DFT results

cubic LaGaF$_6$ (lanthanum gallium fluoride) [Fm$\bar{3}$m, cubic]; hybrid DFT (HSE06); lattice constant a: 8.448 Å; density: 3.554 g/cm³; mean distance to the nearest neighbour: 1.952 Å
FrGaO2 [I-42d], -3.6% biaxial strain in the (001) plane; DFT (r2SCAN); lattice constant a: 5.750 Å; lattice constant c: 8.783 Å; density: 7.428 g/cm³; mean distance to the nearest neighbour: 2.160 Å; shortest distance from Ga to its first shell of neighbours: 1.837 Å; longest distance from Ga to its first shell of neighbours: 1.837 Å
Ta3Se2 [I4/mmm]; r2SCAN+rVV10; lattice constant a: 3.373 Å; lattice constant c: 16.93 Å; density: 12.08 g/cm³; mean distance to the nearest neighbour: 2.715 Å; mean distance from Ta to its 10 nearest neighbours: 2.858 Å
trigonal Eu$_2$O$_2$Se [P$\bar{3}$m1, trigonal], uniaxial strain ε = -3% along [11$\bar{2}$0]; DFT (PBEsol); lattice constant a: 3.877 Å; lattice constant c: 6.990 Å; density: 7.744 g/cm³; mean distance to the nearest neighbour: 2.421 Å; shortest distance from Eu to its first shell of neighbours: 2.277 Å; longest distance from Eu to its first shell of neighbours: 2.337 Å [expt.: unstrained Eu2O2Se (P-3m1): a = 3.902 Å (single crystal, 100 K, single-crystal X-ray diffraction)]
NaLa2TaO6 [P21/c], -0.8% biaxial strain in the (010) plane; DFT (r2SCAN); lattice constant a: 5.646 Å; lattice constant b: 6.019 Å; lattice constant c: 9.804 Å; density: 6.973 g/cm³; mean distance to the nearest neighbour: 2.097 Å; shortest distance from Na to its first shell of neighbours: 2.311 Å
triclinic Cs$_3$CuF$_6$ (cesium copper fluoride) [P$\bar{1}$, triclinic], under 4 GPa pressure; DFT (PBEsol); lattice constant a: 6.222 Å; lattice constant b: 6.262 Å; lattice constant c: 6.429 Å; density: 5.224 g/cm³; mean distance to the nearest neighbour: 2.176 Å
cubic Tl$_3$VSe$_4$ (thallium vanadium selenide) [I$\bar{4}$3m, cubic], biaxial ε$_∥$ = +1.5%, (111) plane; DFT (r2SCAN); lattice constant a: 7.854 Å; density: 6.723 g/cm³; mean distance to the nearest neighbour: 2.625 Å; shortest distance from V to its first shell of neighbours: 2.276 Å; longest distance from V to its first shell of neighbours: 2.285 Å; strain normal to the (111) plane: -1.911 %
SiF4 [I-43m], at 8 GPa; r2SCAN+D3(BJ); lattice constant a: 4.833 Å; density: 3.062 g/cm³; mean distance to the nearest neighbour: 1.554 Å; shortest distance from Si to its first shell of neighbours: 1.554 Å; longest distance from Si to its first shell of neighbours: 1.554 Å [expt.: SiF4 (I-43m) at ambient pressure: density = 2.18 g/cm³; SiF4 (body-centred cubic, I-43m) at ambient pressure: a = 5.41 Å (X-ray powder diffraction)]
tetragonal Rb$_2$AuH$_5$ (rubidium gold hydride) [I4mm, tetragonal]; DFT (PBEsol); lattice constant a: 5.907 Å; lattice constant c: 8.840 Å; density: 4.016 g/cm³; mean distance to the nearest neighbour: 2.003 Å
tetragonal BeZn$_3$Te$_4$ (beryllium zinc telluride) [I$\bar{4}$2m, tetragonal], biaxial ε$_∥$ = -1%, (001) plane; DFT (r2SCAN); lattice constant a: 5.942 Å; lattice constant c: 12.10 Å; density: 5.564 g/cm³; mean distance to the nearest neighbour: 2.526 Å; shortest distance from Te to its first shell of neighbours: 2.461 Å; longest distance from Te to its first shell of neighbours: 2.644 Å
orthorhombic ScSbO$_4$ [Cmmm, orthorhombic], biaxial ε$_∥$ = -1%, (010) plane; DFT (r2SCAN); lattice constant a: 6.545 Å; lattice constant b: 6.913 Å; lattice constant c: 3.107 Å; density: 5.450 g/cm³; mean distance to the nearest neighbour: 1.982 Å; shortest distance from O to its first shell of neighbours: 1.932 Å
orthorhombic SiGeCl$_4$ [Pmn2$_1$, orthorhombic], biaxial ε$_∥$ = +3%, (100) plane; HSE06+D3; lattice constant a: 4.071 Å; lattice constant b: 6.998 Å; lattice constant c: 13.54 Å; density: 2.087 g/cm³; mean distance to the nearest neighbour: 2.090 Å; shortest distance from Ge to its first shell of neighbours: 2.146 Å
4H-SiC [P63mc], +1.6% uniaxial strain along [11-20]; DFT (r2SCAN); lattice constant a: 3.082 Å; lattice constant c: 10.06 Å; density: 3.188 g/cm³; mean distance to the nearest neighbour: 1.885 Å; shortest distance from Si to its first shell of neighbours: 1.884 Å; longest distance from Si to its first shell of neighbours: 1.899 Å [expt.: unstrained SiC (4H, P63mc): a = 3.08 Å (may contain about 1 at% Al, X-ray diffraction), density = 3.22 g/cm³ (298 K, from lattice parameters)]
Na3SbS2Se2 [Fmm2]; DFT (r2SCAN); lattice constant a: 9.756 Å; lattice constant b: 10.80 Å; lattice constant c: 7.615 Å; density: 3.417 g/cm³; mean distance to the nearest neighbour: 2.590 Å; mean distance from Na to its 6 nearest neighbours: 3.107 Å
InAl4P5 [Imm2]; DFT (r2SCAN); lattice constant a: 3.928 Å; lattice constant b: 19.66 Å; lattice constant c: 5.559 Å; density: 2.920 g/cm³; mean distance to the nearest neighbour: 2.383 Å; shortest distance from Al to its first shell of neighbours: 2.362 Å
monoclinic Y$_2$Se$_3$ (yttrium selenide) [C2/m, monoclinic], biaxial ε$_∥$ = +1.5%, (001) plane; hybrid DFT (HSE06); lattice constant a: 7.202 Å; lattice constant b: 12.46 Å; lattice constant c: 6.984 Å; density: 4.678 g/cm³; mean distance to the nearest neighbour: 2.846 Å; shortest distance from Y to its first shell of neighbours: 2.841 Å [expt.: unstrained Y2Se3 (Fddd): density = 5.13 g/cm³]
SrTe [P63/mmc], at 4.5 GPa; hybrid DFT (HSE06); lattice constant a: 4.476 Å; lattice constant c: 7.876 Å; density: 5.231 g/cm³; mean distance to the nearest neighbour: 3.249 Å; shortest distance from Te to its first shell of neighbours: 3.249 Å; longest distance from Te to its first shell of neighbours: 3.249 Å [expt.: SrTe (rock-salt, Fm-3m) at ambient pressure: density = 4.83 g/cm³]
monoclinic GaAl$_3$P$_3$As [Pm, monoclinic]; DFT (r2SCAN); lattice constant a: 6.757 Å; lattice constant b: 3.903 Å; lattice constant c: 6.758 Å; density: 3.147 g/cm³; mean distance to the nearest neighbour: 2.377 Å; β of the conventional cell: 109.4 °
Si4GeSn3 [Pmm2], +1.6% biaxial strain in the (010) plane; DFT (r2SCAN); lattice constant a: 4.236 Å; lattice constant b: 8.188 Å; lattice constant c: 6.024 Å; density: 4.300 g/cm³; mean distance to the nearest neighbour: 2.508 Å; shortest distance from Si to its first shell of neighbours: 2.429 Å
rutile (TiO$_2$); DFT (r2SCAN); lattice constant a: 4.597 Å; lattice constant c: 2.954 Å; density: 4.250 g/cm³; mean distance to the nearest neighbour: 1.948 Å; mean distance from Ti to its 6 nearest neighbours: 1.959 Å [expt.: a = 4.594 Å (rutile), density = 4.17 g/cm³ (rutile, given as specific gravity)]
tetragonal GaAl$_2$P$_3$ (gallium aluminum phosphide) [I$\bar{4}$m2, tetragonal]; DFT (r2SCAN); lattice constant a: 3.866 Å; lattice constant c: 16.38 Å; density: 2.938 g/cm³; mean distance to the nearest neighbour: 2.366 Å; shortest distance from Ga to its first shell of neighbours: 2.367 Å; longest distance from Ga to its first shell of neighbours: 2.367 Å
Al4CO4 [Cmc21], +2.25% uniaxial strain along [001]; hybrid DFT (HSE06); lattice constant a: 5.707 Å; lattice constant b: 8.482 Å; lattice constant c: 9.301 Å; density: 2.714 g/cm³; mean distance to the nearest neighbour: 1.802 Å; shortest distance from C to its first shell of neighbours: 1.909 Å [expt.: Al4CO4 (Cmc21): a = 5.76, b = 8.537, c = 9.121 Å (diffraction, on the paper's own axes)]
monoclinic PNO [Cc, monoclinic], biaxial ε$_∥$ = -1.5%, (001) plane; DFT (r2SCAN); lattice constant a: 6.450 Å; lattice constant b: 6.467 Å; lattice constant c: 4.607 Å; density: 2.756 g/cm³; mean distance to the nearest neighbour: 1.567 Å; shortest distance from N to its first shell of neighbours: 1.552 Å
tetragonal Ti$_4$Cr intermetallic [I4/m, tetragonal], biaxial ε$_∥$ = -3%, (001) plane; DFT (PBEsol); lattice constant a: 6.872 Å; lattice constant c: 3.144 Å; density: 5.445 g/cm³; mean distance to the nearest neighbour: 2.544 Å; shortest distance from Cr to its first shell of neighbours: 2.544 Å; longest distance from Cr to its first shell of neighbours: 2.544 Å